{"formula": "HfTi5N6", "sg": "C2/m, no. 12", "case": "biaxial ε∥ = +1.6%, (010) plane", "xc": "LAK", "volume [Å³/atom]": 10}
{"formula": "Ge7C", "sg": "R3, no. 146", "xc": "PBEsol", "density of states within about 0.2 eV of the Fermi level [states/eV per atom]": 0.207}
{"formula": "cubic aluminum antimonide", "xc": "PBE", "volume [Å³/atom]": 30, "experimental value": "volume 28.86 Å³/atom (diffraction)"}
{"formula": "TmCrO3", "sg": "Pnma", "xc": "PBE+U", "remark": "4f levels left out", "calculated gap between filled and empty bands at the mesh's k-points, which can be wider than the band gap (0 if under 0.1 eV) [eV]": 3.16}
{"formula": "MgO (magnesium oxide)", "sg": "Fm-3m, no. 225", "case": "-2.4% (001) biaxial strain, out-of-plane dimension fixed", "xc": "r2SCAN", "mean electron effective mass [m_e]": 0.36}
{"formula": "Ga2AlN3", "sg": "P3m1, no. 156", "xc": "MACE-MPA-0 (machine-learned potential)", "elastic constant C44 [GPa]": 87.46}
{"formula": "Li2N2S3O3", "sg": "C2, no. 5", "case": "uniaxially strained by +2% along [100]", "xc": "LDA", "mean transverse strain [%]": -0.426}
{"formula": "IrCo2Ni", "sg": "R-3m, no. 166", "case": "at the lattice parameters of FeCo2Ni", "xc": "PBEsol", "net magnetic moment [μB/atom]": 1.0}
{"formula": "Ta4Nb3C7", "sg": "R-3m, no. 166", "case": "biaxial ε∥ = +1%, (0001) plane", "xc": "PBE", "density of states within about 0.4 eV of the Fermi level [states/eV per atom]": 0.343, "energy relative to the unstrained cell [meV/atom]": 4.234, "mean in-plane stress, positive in tension [GPa]": 5.893}
{"formula": "ordered In0.8Al0.2P", "sg": "Imm2, no. 44", "case": "P = 8 GPa", "xc": "PBE", "volume [Å³/atom]": 23}
{"formula": "BaHg", "sg": "Pm-3m", "case": "+1% biaxial strain in the (001) plane", "xc": "PBE", "remark": "without LO-TO splitting", "highest zone-center phonon frequency [cm-1]": 65}
{"formula": "Hf2RuTiO8", "sg": "C222, no. 21", "xc": "MACE-MPA-0 (machine-learned potential)", "volume [Å³/atom]": 13}